HSE06 gives orthorhombic AlCuK₂C₆ (space group Imma) a calculated electronic band gap of 4.01 eV.
r2SCAN+rVV10 gives orthorhombic U₂O₅ (space group Pbam) a ρ of 8.30 g/cm^3 and a crystal binding energy relative to isolated atoms of 7.26 eV per atom. Experimentally, U2O5 (orthorhombic, Pnma) has a density of 8.35 g/cm³ (single crystal, X-ray density, X-ray diffraction).
DD-RSH-CAM predicts that rock-salt NaCl (space group Fm3̄m) has a calculated lowest direct band-to-band transition energy minus band gap in DD-RSH-CAM of 0.00 eV.
HSE06 predicts that tetragonal ZrRbF₅ (space group P4/mmm) has a cell volume per atom of 20.7 Å3/atom.
r2SCAN predicts that tetragonal AuCuCs₂H₆ (space group I4/mmm) has a net spin moment of 0.00 μB/atom.
HSE06 predicts that tetragonal Rb₂GeCl₄ (space group I4/mmm) has a calculated electronic band gap of 2.12 eV.
PBE predicts that rhombohedral Nb₉C₈S₂ (space group R3̄m) has an E_f of -0.63 eV per atom.
PBE predicts that hexagonal Ga₃Ru₂La (space group P6/mmm) has a ρ of 8.34 g/cm^3, an energy relative to the most stable decomposition products of 60 meV/atom, a crystal binding energy relative to isolated atoms of 4.68 eV per atom and a DOS at E_F of 0.93 per eV per atom.
r2SCAN+rVV10 gives tetragonal InCuLi₂As₂ (space group I4̄2d) a net spin moment of 0.00 μB/atom.
HSE06 predicts that orthorhombic Sc₂CuRbSe₄ (space group Cmcm) has a calculated electronic band gap of 1.48 eV.
r2SCAN+rVV10 predicts that orthorhombic Tl₂Li₂GeTe₄ (space group Fmm2) has an E_f of -0.54 eV per atom.
r2SCAN+rVV10 predicts that RaBaFe2O5 (space group C2) has a largest local moment of 3.42 μB, a net magnetization of 0.00 T and an energetic preference for ferromagnetism over the lowest-lying alternative ordering of -326 meV per magnetic atom.
r2SCAN gives CaMnNi4 (space group F-43m) a largest local moment of 4.21 μB, a net magnetization of 0.91 T, an abs(P(E_F)) of 60 % and an energetic preference for ferromagnetism over the lowest-lying alternative ordering of 30 meV per magnetic atom.
r2SCANh gives Cu2WO4 (space group Fmm2) a calculated minimum direct band gap of 1.26 eV and a ρ of 6.79 g/cm^3. As measured, Cu2WO4 (P1) has a band gap of 1.97 eV (powder, diffuse reflectance).
r2SCAN+rVV10 gives triclinic Ag₂Sr₂C₁₂Se₃ (space group P1) an E_f of -0.48 eV per atom.
r2SCAN+rVV10 predicts that monoclinic CoSbTe (space group P2₁/c) has a net spin moment of 0.00 μB/atom.